Computed values

According to HSE, the (100) face of ordered In0.8Ga0.2P0.8Sb0.2 (Imm2, #44) (4.2 Å slab) has an electron affinity of 3.77 eV.
According to r²SCAN, a thin film exposing the (100) face of CuPtZr4 (thickness ≈ 10 Å, Hf substituted for the outermost Zr) has a DOS within ~0.2 eV of E_F of 1.010 states/eV per atom.
At the MS-B86bl level, Al2MoNbTi (P-1, #2) shows a DOS within ~0.4 eV of E_F of 0.717 states/eV per atom.
At the r²SCAN level, the (010) face of Sn2Al2La3 (Immm, #71) (6.8 Å slab) shows a DOS within ~0.2 eV of E_F of 0.925 states/eV per atom.
At the r²SCAN level, a neutral Mg vacancy in KMgAuSe2 (P2/c) (30-atom cell) shows a mean outward relaxation of the nearest neighbours around the defect of -0.061 Å and a largest displacement magnitude among host-lattice atoms of 0.924 Å.
According to r2SCAN+SOC, the (010) surface of Y6PdCu5 (Cmmm) (7.3 Å film) has a DOS within ~0.2 eV of E_F of 0.821 states/eV per atom.
According to vdW-DF2, cubic NiGdSb has a largest single-site spin moment (m_max) of 6.770 μB.
At the HISS level, Zn2CuY3 (P4/mmm, #123) shows a calculated E_g of 0.00 eV.
At the HSE level, zinc-blende manganese monoselenide (F-43m, #216) shows a calculated E_g of 1.61 eV. Experimentally, MnSe (F-43m) has a band gap of 3.4 eV (film).
According to MS-PBEl, Ga substituting for Al in AlCoRuHf (F-43m, #216) (1/8 substitution) has a DOS within ~0.4 eV of E_F of 0.148 states/eV per atom.
At the r2SCAN+D3(BJ) level, In substituting for Pt (site 1 of 2) in Pt3SnSe8 (P-3m1, #164) (1/9 substitution) shows a lattice parameter a of 3.768 Å, a c-axis length of 21.97 Å, an average of the 6 shortest interatomic distances from the doping site of 2.717 Å and a change in cell volume per atom of 0.880 %.
At the r²SCAN level, a nanosheet of plumboselite (Pb3SeO5) (layer number N = 1) shows an electron affinity of 2.12 eV.
According to SevenNet-0 (machine-learned potential), RhRu2Ti3 (P4/mmm, #123) has a volume per atom of 14.8 A^3/atom.
At the WC level, the (10-10) surface of PbSnSSe (R-3m) (3.6 Å film) shows an electron affinity of 3.77 eV.
According to HSE, neutral Ag on the Si site in AgLa2Si2 (P4/mbm, #127) (relative to the pure elements, supercell of 30 atoms) (remark: doubtful: it includes the strain energy of another functional's geometry) has a defect formation energy of 1.32 eV.
According to HSE, TlSe-type InGaTe2 (I4/mcm) has a calculated E_g of 0.22 eV.
According to r2SCAN+rVV10, the (0001) face of Ru3Cr (P6_3/mmc, #194) (10.6 Å slab) (remark: doubtful: the cells may be in different spin or electronic states, so their differences needn't come from the stated change) has a surface formation energy of 2.59 J m⁻².
According to HSE, vanadium substituting for Si in α-quartz silicon(IV) oxide (1/9 substitution) has a lattice parameter a of 5.038 Å, a c-axis length of 5.499 Å, an average of the 4 shortest interatomic distances from the doping site of 1.763 Å and a change in cell volume per atom of 3.809 %.
At the r²SCAN level, Ga substituting for Al in AlTi2N MAX phase (1/8 substitution) shows a substitution energy E_sub of -0.10 eV.
According to r2SCAN+D3(BJ), ZrS2 (Cmc21) has a volume per atom of 23.0 A^3/atom.
At the r²SCAN level, a neutral vacant Hf site in Pd6HfSc (P6_3/mmc, #194) (32-site supercell) shows a DOS within ~0.4 eV of E_F of 0.592 states/eV per atom.
At the GGA-PBEsol level, a thin film exposing the (100) face of GaAu4Hf (approximately 7 Å in thickness, {110}-oriented with respect to the parent tetragonal axes) (remark: doubtful) shows a DOS within ~0.2 eV of E_F of 0.445 states/eV per atom.
According to PBEsol+DMFT, RhCo4Cr2V (I4/mmm, #139) has a calculated E_g of 0.00 eV.
At the DD-RSH-CAM level, a neutral H vacancy in CaAgRhH6 (F-43m) (72-atom cell) shows a calculated HOMO-LUMO energy gap ΔE_HL of 1.528 eV, a total spin magnetic moment of the cell of 1 μB and a largest single-site spin moment (m_max) of 0.234 μB.